Simulation summary

| formula | symmetry | case | observed | functional | remark | E_vac − E_CBM [eV] |
|---|---|---|---|---|---|---|
| Sn3GeSe8 | P-3m1 | sheet, 1 layer | - | PBE+D3(BJ) | - | 5.43 |
| ZrO2 (100) surface | Pca21, orthorhombic | 10.6 Å slab | ZrO2 (phase not stated): electron affinity = 2.07 eV | PBEsol | - | 3.55 |
| α-MoO3 | - | two-dimensional crystal, 1-layer slab | MoO3 (Pnma): electron affinity = 6.4 eV | PBE0@PBE | - | 6.03 |
| B6N3As2P (10-10) surface | P31m, trigonal | 13.4 Å slab | - | PBE | - | 3.94 |
| rutile GeO2 (100) surface | P42/mnm, tetragonal | 11.2 Å slab | - | HSE06@PBE | - | 6.27 |
| Ga2AlAs3 (11-20) surface | P3m1, trigonal | 6.1 Å slab | - | SCAN | - | 4.84 |
| CaMgTe2 (11-20) surface | P3m1, trigonal | 11.8 Å slab | - | PBEsol | - | 2.89 |
| GaAlN2 (11-20) surface | P3m1, trigonal | 9.5 Å slab | - | r2SCAN | - | 3.33 |
| GeSi2C2Sn | P3m1 | (11-20) surface, 5.3 Å film | - | PBE | - | 4.42 |
| Zr3Se2S4 | P-1, triclinic | two-dimensional crystal, 2L | - | r2SCAN+D3(BJ) | - | 5.27 |
| InGaS2 | P3m1, trigonal | two-dimensional crystal, 2L | - | PBE+D2 | - | 4.69 |
| ScInN2 | - | (110)-cut slab, approx. thickness: 9 Å, orientation: {100} (parent cubic basis) | - | PBE | - | 3.64 |
| In2SeS | R3m, rhombohedral | two-dimensional crystal, 3L | - | r2SCAN+D3(BJ) | doubtful | 4.71 |
| KNaI2 (11-20) surface | R-3m, rhombohedral | 9.4 Å slab | - | r2SCAN | - | 1.62 |
| antifluorite Li2Se | Fm-3m | (111) surface, 17.2 Å film | - | LDA | - | 1.73 |
| Li2O | Fm-3m | (111) surface, 13.2 Å film | - | LDA | - | 1.01 |
| Sc4InN5 | C2/m | (100) surface, 13.8 Å film | - | r2SCAN | - | 3.32 |
| chalcopyrite CuInS2 (110) surface | - | 5.8 Å slab | CuInS2 (chalcopyrite, I-42d): electron affinity = 4.04 eV | LDA | - | 4.49 |
| HfSn3S8 | - | sheet | - | r2SCAN+rVV10 | - | 5.80 |
| RbKH2 (11-20) surface | R-3m, rhombohedral | 6.2 Å slab | - | PBE | - | 1.14 |
| 3R-MoS2 | R3m, rhombohedral | two-dimensional crystal, 4L | MoS2 (P63/mmc): electron affinity = 4 eV | r2SCAN | doubtful | 4.49 |
| Li4SSe | R-3m | (11-20) surface, 10.4 Å film | - | LDA | - | 2.50 |
| wurtzite GaN | P63mc | (10-10) surface, 8.3 Å film | electron affinity = 4.06 eV ((10-10) face, scanning tunnelling spectroscopy in vacuum) | PBEsol | - | 4.10 |
| BiSb3Te6 | Cm, monoclinic | two-dimensional crystal, 1-layer slab | - | PBE+D4 | - | 3.43 |
| W2MoS3Se3 | - | two-dimensional crystal | - | PBE | doubtful | 3.54 |
| alpha-LiSiNO (100) surface | - | 10.5 Å slab | - | PBE | - | 2.41 |
| HfZrO4 | - | (010)-cut slab, thickness ≈ 10 Å, indices referred to the ordered cell, S substituted for the outermost O | - | rev-vdW-DF2 | - | 4.89 |
| Hf2ZrS5Se | Cm, monoclinic | two-dimensional crystal, 2L | - | PBE+D3(BJ) | - | 5.22 |
| AuBr | P42/ncm | sheet, 4 layers | - | r2SCAN+D3(BJ) | - | 3.59 |
| GeBiSbTe4 | R3m, rhombohedral | two-dimensional crystal, 1-layer slab | - | rev-vdW-DF2 | doubtful | 5.02 |
| beta-Sn3N4 (0001) surface | P63/m, hexagonal | 3.5 Å slab | - | r2SCAN | - | 4.89 |
| SiO2 | - | (110) film, about 11 Å thick, with Se for the outermost O | - | PBE | - | 3.41 |